{"compound": "La5Si3", "space_group": "I4/mcm", "method": "HSE06+D3", "spin magnetic moment of La [μ_B]": 0.13}
{"compound": "TaPbSe2", "space_group": "P-6m2", "method": "B3LYP", "cell length a [Å]": 3.528, "c lattice constant [Å]": 9.532, "measured": "a = 3.45, c = 9.35 Å (alpha phase, hexagonal, X-ray diffraction)"}
{"compound": "antiperovskite Ni3MgC", "method": "r2SCAN meta-GGA", "spin magnetic moment of Ni [μ_B]": 0.16}
{"compound": "tetragonal iron hemiboride", "method": "r²SCAN0", "spin magnetic moment of Fe [μ_B]": 3.15, "measured": "ordered moment 1.9 μB (tetragonal CuAl2-type, for Fe)"}
{"compound": "hexagonal cadmium monosulfide", "method": "PBE+D3", "elastic stiffness c33 [GPa]": 90.6, "elastic stiffness c44 [GPa]": 13.6, "elastic stiffness c66 [GPa]": 14.9, "measured": "C33 94.8 GPa (greenockite, single crystal, 298 K, constant electric field), C44 15 GPa (greenockite, 298 K), C66 16.3 GPa (wurtzite, single crystal)"}
{"compound": "NdB6", "space_group": "Pm-3m", "method": "rVV10", "elastic stiffness c33 [GPa]": 456, "elastic stiffness c44 [GPa]": 68.1, "elastic stiffness c66 [GPa]": 68.1, "measured": "C44 59 GPa (single crystal, 200 K, ultrasonic)"}
{"compound": "mullite-type PbAlO4B", "method": "MS2", "elastic stiffness c33 [GPa]": 148, "elastic stiffness c44 [GPa]": 90.7, "elastic stiffness c66 [GPa]": 60.9}
{"compound": "lanthanum tritelluride", "space_group": "Cmcm", "method": "revPBE", "remark": "it relaxed far from the starting structure", "cell length a [Å]": 4.467, "b lattice parameter [Å]": 32.964, "c lattice constant [Å]": 4.460, "measured": "a = 4.405, c = 4.42 Å (on the paper's own axes)"}
{"compound": "thulium nickel borocarbide", "space_group": "I4/mmm", "method": "optB86b-vdW", "atomic volume [Å³ per atom]": 10.6}
{"compound": "Cs2Ba3P4O14", "space_group": "P212121", "method": "r²SCAN+rVV10", "cell length a [Å]": 8.981, "b lattice parameter [Å]": 9.513, "c lattice constant [Å]": 18.692, "measured": "a = 9.017, b = 9.606, c = 18.689 Å (296 K, diffraction, on the paper's own axes)"}
{"compound": "AlV4S8", "space_group": "F-43m", "method": "DFT (PBE)", "spin magnetic moment of V [μ_B]": 1.06}
{"compound": "dipotassium sulfate", "space_group": "Pnma", "method": "DFT (PBE)", "remark": "the highest polar mode's", "zone-center transverse-optic mode frequency ω_TO [cm⁻¹]": 1103}
{"compound": "orthorhombic osmium diboride", "space_group": "Pmmn", "method": "rev-vdW-DF2", "elastic stiffness c33 [GPa]": 760, "elastic stiffness c44 [GPa]": 193, "elastic stiffness c66 [GPa]": 191}
{"compound": "MnWO4", "space_group": "P2/c", "method": "vdW-DF-cx", "shear modulus of a randomly oriented polycrystal [GPa]": 59.4, "tensile modulus (isotropic) [GPa]": 155, "isotropic Poisson ratio ν": 0.305, "elastic stiffness c11 [GPa]": 188, "elastic stiffness c12 [GPa]": 88.4, "elastic stiffness c13 [GPa]": 102}
{"compound": "sulvanite copper niobium sulfide", "space_group": "P-43m", "method": "BEEF-vdW", "computed smallest direct gap [eV]": 2.06}
{"compound": "tetragonal PbTiO3", "space_group": "P4mm", "method": "DFT (PBEsol)", "atomic volume [Å³ per atom]": 12.7, "measured": "volume 12.67 Å³/atom (158 K, diffraction)"}